{"formula": "V4Fe4Bi3Sb", "sg": "P-43m", "xc": "r²SCAN", "formation enthalpy [eV/atom]": 0.2}
{"formula": "(11-20) SnGe2S3 surface", "sg": "#156", "case": "5.8 Å film", "xc": "GGA-PBEsol", "electron affinity (EA) [eV]": 4.0}
{"formula": "Cr2VO4", "sg": "#227", "xc": "TPSS", "net magnetic moment μ [Bohr magnetons per atom]": 1.2}
{"formula": "Sn3GeO8", "sg": "C2/m", "case": "Sb substituting for Sn (site 1 of 2), 1 in 12", "xc": "r²SCAN", "a [Å]": 9.320, "b-axis lattice constant [Å]": 6.271, "c-axis lattice parameter [Å]": 4.705, "average distance from the dopant site to its 6 nearest neighbors [Å]": 2.011, "relative variation of the volume per atom [%]": 0.960}
{"formula": "vulcanite (copper monotelluride)", "case": "2D slab, 2 layers", "xc": "PBE+D3(BJ)", "vacuum work function [eV]": 4.3}
{"formula": "Ga3AlAs2P2", "sg": "#8", "xc": "GGA-PBEsol", "volume [Å³ per atom]": 21}
{"formula": "Ga2AlNAs2", "sg": "#44", "case": "Bi dopant on an As site (next to 4 Ga), 1 in 10", "xc": "GGA-PBE", "substitutional energy [eV]": 1.7}
{"formula": "FeCo", "sg": "#65", "experiment": "FeCo (Pm-3m): volume 11.66 Å³/atom (diffraction)", "xc": "EAM (force field)", "volume [Å³ per atom]": 11}
{"formula": "Sc2InN3", "sg": "#12", "xc": "LDA", "formation enthalpy [eV/atom]": -1.7}
{"formula": "In2GeSiO7", "sg": "Cm", "case": "Al substituting for Ge, 1 in 4", "xc": "LDA", "total spin magnetic moment of the cell [Bohr magnetons]": 1, "maximum spin magnetic moment on a single atom [Bohr magnetons]": 0.412}
{"formula": "ZnSnAsSb", "sg": "#160", "xc": "PET-MAD-S 1.6 (machine-learned potential)", "volume [Å³ per atom]": 28}
{"formula": "NaAgLi2S2", "sg": "#115", "xc": "GGA-PBE", "isotropic shear modulus μ (Hill approximation) [GPa]": 15.18, "polycrystalline Young's modulus (Hill) [GPa]": 40.65, "alloy formation enthalpy from the F-43m parent compounds NaLiS and AgLiS [meV/atom]": 3.277, "polycrystalline Poisson's ratio ν (Hill average)": 0.339, "polycrystalline P-wave velocity [km s⁻¹]": 4.522, "polycrystalline transverse sound velocity [km s⁻¹]": 2.230}
{"formula": "CsCl-type CaCd", "xc": "GGA-PBE", "volume [Å³ per atom]": 28}
{"formula": "HfSeTe", "case": "2D slab", "xc": "RPBE", "vacuum work function [eV]": 4.6}
{"formula": "Fe2CoPd", "sg": "#123", "xc": "GGA-PBE", "remark": "without LO-TO splitting", "top zone-centre optical mode [1/cm]": 252}
{"formula": "PtPdSi2", "sg": "#11", "case": "neutral Pd-on-Si antisite (site 2 of 2), under -3% of biaxial strain in the (010) plane (on the ordered crystal's own axes), 32-atom cell", "xc": "GGA-PBEsol", "density of states within about 0.4 eV of the Fermi energy [states/eV per atom]": 0.263}
{"formula": "(11-20) Al5P2As3 surface", "sg": "#160", "case": "8.0 Å film", "xc": "SevenNet-0 (machine-learned potential)", "E_surf [J m-2]": 0.7}
{"formula": "2H-copper gallium oxide", "experiment": "CuGaO2 (R-3m): density 6.034 g/cm³ (X-ray)", "xc": "GGA-PBE", "a [Å]": 3.022, "c-axis lattice parameter [Å]": 11.57, "density [g/cc]": 6.001, "⟨d_NN⟩ [Å]": 1.910, "shortest interatomic distance d_min [Å]": 1.873}
{"formula": "InAl2As3", "sg": "#119", "xc": "GGA-PBEsol", "calculated E_gap [eV]": 1.0}
{"formula": "YSc3AlN5", "sg": "Cm", "xc": "r²SCAN", "a [Å]": 10.59, "b-axis lattice constant [Å]": 3.197, "c-axis lattice parameter [Å]": 7.841}
{"formula": "GaAl7", "sg": "#65", "case": "Sn dopant on a Ga site, 1 in 4", "xc": "GGA-PBEsol", "density of states within about 0.4 eV of the Fermi energy [states/eV per atom]": 0.388}
{"formula": "(10-10) CoCuSn2 surface", "sg": "#164", "case": "3.4 Å film", "xc": "r²SCAN", "vacuum work function [eV]": 4.5}
{"formula": "MgZrSb2", "sg": "#166", "xc": "GGA-PBE", "density of states within about 0.2 eV of the Fermi energy [states/eV per atom]": 0.346, "mean magnitude of the group velocity on the Fermi surface [10⁵ m/s]": 5.430}
{"formula": "(110) GeAlAsSe surface", "sg": "#123", "case": "8.2 Å film", "xc": "rVV10", "vacuum work function [eV]": 4.2}